[PET-OMAD-S (machine-learned potential)] AlAuHf [F4̄3m]: formation energy from the elements = -0.5 eV/atom
[rigid-ion Morse (force field)] h-MgO [P6₃/mmc], +0.75% biaxial strain in the (11-20) plane: volume = 11 A^3/atom [lab value: unstrained MgO (Fm-3m): volume 9.34 Å³/atom (diffraction)]
[DFT-PBEsol] AlZn₂LiO₄ [I4̄2m]: elastic modulus C13 = 110.1 GPa, elastic modulus C33 = 158.1 GPa, elastic modulus C44 = 76.72 GPa, Voigt-Reuss-Hill Poisson ratio ν_VRH = 0.331, longitudinal wave speed c_L in a polycrystal = 6.501 km/s, isotropic aggregate V_S = 3.269 km/s
[r²SCAN+rVV10] Pb₃S₂Se [Cmcm]: effective mass of electrons = 0.16 m_0
[DFT (LDA)] SnSTe [F4̄3m] (remark: doubtful: it includes the strain energy of another functional's geometry): formation energy from the elements = -0.3 eV/atom
[DFT-PBEsol] SnCdCuAgSeS₃ [P1], -1.5% biaxial strain in the (010) plane: E(ε) − E(0) = 2.405 meV per atom, ⟨σ_∥⟩ (tension positive) = -1.123 GPa
[DFT-PBEsol] Ir [I4/mmm] (remark: doubtful: the cell is unstable against strain in DFT): elastic modulus C11 = 323.1 GPa, elastic modulus C12 = 473.9 GPa, elastic modulus C13 = 217.4 GPa, elastic modulus C33 = 801.0 GPa, elastic modulus C44 = 195.9 GPa
[DFT-r2SCAN] Hg₂SiGeP₄ [I4̄]: formation energy from the elements = -0.1 eV/atom
[WC] Mg₂SrPAs [P3m1]: formation energy from the elements = -1.0 eV/atom
[mBEEF] PtCa₂H₄ [I4/mmm] (remark: doubtful: the gap is so narrow that the bands may be inverted): direction-averaged hole mass m_h (harmonic mean) = 0.296 m_0
[DFT-PBEsol] MoCo₂Nb₂Ta [Cmmm]: Debye temperature (elastic) = 342.0 K
[DFT-r2SCAN] LuLaO₃ [Pnma] (remark: without LO-TO splitting): highest phonon wavenumber at q = 0 (without LO–TO splitting) = 634 cm⁻¹
[DFT-HSE06] CsNbO3 [R3m]: computed energy band gap = 4.4 eV
[MACE-MPA-0 (machine-learned potential)] Hf2CoPdGe2 [P3m1]: bulk modulus B_0 = 140 GPa
[BLYP] NbCuO₃ [C2/m], +0.8% biaxial strain in the (001) plane: computed minimum direct band gap = 1.169 eV [lab value: unstrained NbCuO3 (C2/m): smallest direct gap 2.09 eV (powder, diffuse reflectance)]
[PBEsol+D3] Al3NP2 [Imm2] (remark: doubtful: the gap is so narrow that the bands may be inverted): effective mass of electrons = 0.34 m_0